{"compound": "spinel CoCr2O4", "method": "B3LYP", "calculated least direct gap [eV]": 4.00, "experimental value": "band gap 2.5 eV (single crystal, 10 K, optical conductivity onset from reflectivity)"}
{"compound": "BiMn2O5", "space_group": "No. 55", "method": "MS2", "bulk modulus [GPa]": 155, "experimental value": "bulk modulus 138 GPa (synchrotron powder XRD in diamond anvil cell)"}
{"compound": "BSb", "space_group": "No. 216", "method": "r2SCAN meta-GGA", "volume [Å³ per atom]": 18.0}
{"compound": "TiOBr", "space_group": "No. 59", "method": "vdW-DF2", "remark": "in its own antiferromagnetic order", "net moment [μB per atom]": 0.00}
{"compound": "ScAu2", "space_group": "No. 139", "method": "BEEF-vdW, with its ensemble's spread", "energy of formation [eV per atom]": -0.77, "experimental value": "formation enthalpy -250.2 kJ/mol (high-temperature direct synthesis calorimetry)"}
{"compound": "C40 CrSi2", "space_group": "P6222", "method": "RPBE", "calculated band gap [eV]": 0.36, "experimental value": "band gap 0.35 eV (C40, single crystal)"}
{"compound": "zinc blende CdS", "space_group": "No. 216", "method": "r2SCAN meta-GGA", "bulk modulus [GPa]": 60, "experimental value": "CdS (greenockite, P63mc): bulk modulus 60.7 GPa (single crystal, 298 K, adiabatic, constant electric field)"}
{"compound": "A15 Cr3Ga", "space_group": "No. 223", "method": "r2SCAN meta-GGA", "spin moment of Cr [μB]": 2.97}
{"compound": "cubic perovskite KMnF3", "space_group": "Pm-3m", "method": "optB88-vdW", "elastic constant C33 [GPa]": 120, "elastic constant C44 [GPa]": 24.6, "elastic constant C66 [GPa]": 24.6, "experimental value": "C44 25.6 GPa (cubic, single crystal, Brillouin scattering)"}
{"compound": "rock salt SrSe", "space_group": "No. 225", "method": "revTPSS", "energy of formation [eV per atom]": -2.19, "experimental value": "formation enthalpy -1.999 eV/atom (298 K)"}
{"compound": "CeRhAs", "space_group": "No. 62", "method": "r²SCAN+D3", "energy of formation [eV per atom]": -1.25}
{"compound": "chalcopyrite LiGaTe2", "space_group": "I-42d", "method": "DFT (PBEsol)", "energy of formation [eV per atom]": -0.58}